First-principles data

We ran B3LYP on KBe2BO3F2 in R32 and found that its computed widest band gap in the vicinity of the Fermi level is 8.223 eV and its computed gap between the highest occupied and lowest unoccupied levels is 8.223 eV. Experiment gives it an optical gap of 9.7 eV (7 K, lowest).
We ran GGA-PBE on Ge substituting for P (next to 1 Al and 3 In) in InAlPAs in R3m (1 in 8) (remark: doubtful: the moment doesn't fit the electron count, so bands are partly filled on this k-mesh) and found that its computed widest band gap in the vicinity of the Fermi level is 0.655 eV and its computed gap between the highest occupied and lowest unoccupied levels is 0.000 eV.
We ran SCAN on Sn replacing In in indium phosphide (InP) (substitution level 1/16) and found that its computed widest band gap in the vicinity of the Fermi level is 0.751 eV and its computed gap between the highest occupied and lowest unoccupied levels is 0.000 eV. In experiments on undoped InP (F-43m), the band gap is 1.35 eV (300 K).
When Hf₉Si₉C₁₇P in R3m, rhombohedral is calculated with LDA, the computed widest band gap in the vicinity of the Fermi level is 1.037 eV and the computed gap between the highest occupied and lowest unoccupied levels is 0.000 eV.
We ran r²SCAN on InGaO₃ in P6₃/mmc, hexagonal and found that its computed widest band gap in the vicinity of the Fermi level is 2.163 eV and its computed gap between the highest occupied and lowest unoccupied levels is 2.163 eV. Measurements on InGaO3 (β-Ga2O3 type, C2/m) find a band gap of 3.3 eV (approximate).
We ran GGA-PBE on a neutral S-on-Se antisite defect in Cd₄S₃Se in P4̄3m, cubic (32-atom host supercell) and found that its computed widest band gap in the vicinity of the Fermi level is 0.890 eV and its computed gap between the highest occupied and lowest unoccupied levels is 0.890 eV.
We ran B3LYP on Mg replacing Lu in LaY₂LuO₆ in P3m1, trigonal (substitution level 1/4) and found that its computed widest band gap in the vicinity of the Fermi level is 4.924 eV, its computed gap between the highest occupied and lowest unoccupied levels is 0.739 eV, its total magnetization of the cell is 1 Bohr magnetons and its largest local magnetic moment (spin contribution) is 0.178 Bohr magnetons.
We ran HSE06@PBE on a neutral O vacancy defect (site 5 of 6) in MgZnO₂ in Cm, monoclinic (24-atom host supercell) and found that its computed widest band gap in the vicinity of the Fermi level is 2.905 eV and its computed gap between the highest occupied and lowest unoccupied levels is 2.905 eV. In the lab, Mg0.5Zn0.5O (alloy) shows a band gap of 4.5 eV (film, metastable solid solution).